Simulation summary

## Co₃ZnF₈ (P2/m)
WC results
largest spin moment on one atom: 2.622 μB

## Ti₂VMoSi₈ (C222)
r2SCAN results
density of states within about 0.4 eV of the Fermi level: 0.348 states/eV per atom

## cubic CaTiO₃
HSE06 results
calculated band gap: 3.3 eV
measured: CaTiO3 (Pnma): band gap = 3.4 eV (single crystal)

## cubic perovskite RbPbCl₃, at p = 2 GPa
PBE results
volume: 34 Å³ per atom